First-principles data

TaSnCu₂Te₅ [#20]
functional: r2SCAN+rVV10
V/N: 29.5 Å³ per atom

Zr₂CN [#166]
functional: DFT-r2SCAN
V/N: 12.6 Å³ per atom

ZrMgTe₃ [#194]
functional: r2SCAN+rVV10
V/N: 33.9 Å³ per atom

PtSmGeBr₇ [#11]
functional: r2SCAN+rVV10
V/N: 31.0 Å³ per atom

V₄HfO₆ [#62]
functional: r2SCAN+U
V/N: 11.0 Å³ per atom

AlVSiBO6 [C2]
functional: r2SCAN+U
V/N: 8.9 Å³ per atom

La2Er2Mg2InAl [P-4m2]
functional: DFT-r2SCAN
V/N: 27.4 Å³ per atom

Mn₄NbP₅ [#187]
functional: DFT-r2SCAN
V/N: 14.6 Å³ per atom

Pd₃Co₂ [#166]
functional: DFT-r2SCAN
V/N: 13.5 Å³ per atom

orthorhombic perovskite AlScO₃
functional: DFT-r2SCAN
V/N: 9.3 Å³ per atom
experiment: volume = 9.30 Å³/atom (293 K, diffraction)

Ba3CaGeN4 [C2]
functional: DFT-r2SCAN
V/N: 20.0 Å³ per atom

C₂₀H₂O₁₀N₂₀Se₁₈ [#2]
functional: HSE06+D3
V/N: 16.1 Å³ per atom